Computed values

According to LDA, trigonal ScNaTe2 (space group P-3m1) has a hole effective mass (harmonic mean over directions) of 0.238 mₑ, an isotropic shear modulus μ (Hill approximation) of 23.99 GPa, an isotropic Young's modulus in the Voigt–Reuss–Hill (VRH) scheme of 59.89 GPa, an elastic modulus C11 of 76.81 GPa and an elastic modulus C12 of 27.50 GPa. At the HSE06 level, orthorhombic HgCdZn2S3Se (space group Amm2) shows a computed minimum vertical band gap of 1.569 eV. According to HISS, tetragonal MnAgCuSiTe4 (space group I-4) has a total magnetic moment per atom of 0.6 Bohr magnetons per atom. At the r2SCAN+rVV10 level, hexagonal TiZrGe (space group P-62m) shows an average DOS within approximately ±0.2 eV of the Fermi level of 0.567 states/eV per atom. At the HISS level, tetragonal Ru2Si (space group I4/mmm) (constrained to the Pt2Si lattice) shows a frequency of the lowest Γ-point optical mode (negative values denote imaginary frequencies) of 113.7 cm⁻¹. At the r²SCAN level, Li2SnO3 (space group Cmmm) (-1.2% uniaxial strain along [100]) (remark: without LO-TO splitting) shows an ω_max(Γ) of 668 cm⁻¹. According to DD-PBE0+SOC, monoclinic strontium metaniobate (space group C2/m) has a computed band gap of 6.1 eV. When SrNb2O6 (P21/c) is measured, the band gap is 4.18 eV (powder, UV-vis diffuse reflectance absorption edge). At the HISS level, tetragonal Fe8Pd (space group I4/mmm) (remark: doubtful: the cell isn't fully relaxed) shows an average DOS within approximately ±0.2 eV of the Fermi level of 0.448 states/eV per atom, a spin polarization P close to the Fermi level of -48.95 % and a maximum atom-resolved spin moment of 3.284 μB. According to r2SCAN+rVV10, rhombohedral Be3Cd2S2Te3 (space group R3m) has a heat of formation of -0.5 eV per atom. According to PET-OMAD-S (machine-learned potential), trigonal NbTa2Mo3C6 (space group P-3m1) has a K0 of 316 GPa. At the r²SCAN level, rhombohedral AlGa3BSb5 (space group R3m) shows an average DOS within approximately ±0.2 eV of the Fermi level of 0.030 states/eV per atom. At the rVV10 level, orthorhombic scandium sesquiselenide (space group Pnma) shows a mean atomic volume of 22 A^3/atom. At the r²SCAN level, triclinic CdRbSbBr3Cl3 (space group P1) shows a mean atomic volume of 35 A^3/atom. At the r²SCAN level, cubic PbMn (space group P213) shows a frequency of the lowest Γ-point optical mode (negative values denote imaginary frequencies) of 20.11 cm⁻¹. According to PBEsol, L12 Pd3Au (space group Pm-3m) has an average DOS within approximately ±0.2 eV of the Fermi level of 1.355 states/eV per atom and an average Fermi velocity of 2.840 10⁵ m/s. At the HSE06 level, Ba2SrZnS4 (space group P2/m) shows a conduction-band effective mass of 0.25 mₑ. According to r²SCAN, rhombohedral Pt2PdSb2 (space group R-3m) (uniaxial strain ∥ [1-100]: +1%) has a computed band gap of 0.0 eV. According to HSE06, tetragonal InLa2CaS (space group P4/mmm) has a frequency of the lowest Γ-point optical mode (negative values denote imaginary frequencies) of 45.22 cm⁻¹. According to r²SCAN, arsenopyrite iron arsenide sulfide (at p = 1.5 GPa) has a K0 of 161 GPa. In experiments on FeAsS (P21/c), the bulk modulus is 123 GPa (powder, synchrotron X-ray diffraction in a diamond anvil cell to 28.2 GPa). At the PBEsol level, rhombohedral AlBAsSb (space group R3m) (remark: doubtful: the cell's symmetry or starting geometry may have kept it from a lower structure) shows a mean atomic volume of 21 A^3/atom. At the PBEsol level, InGaN2 (space group R3m) shows a frequency of the lowest Γ-point optical mode (negative values denote imaginary frequencies) of 62.67 cm⁻¹. According to HSE06, trigonal Sn2AuPd2 (space group P3m1) has a mean atomic volume of 19 A^3/atom. At the DD-RSH-CAM level, Ba2PbF6 (space group Immm) (+1.6% biaxial strain in the (010) plane, other dimensions held) shows a computed band gap of 8.9 eV. According to r²SCAN, Zr2CrFe3 (space group R-3m) (remark: not the ground state; doubtful) has a computed band gap of 0.0 eV.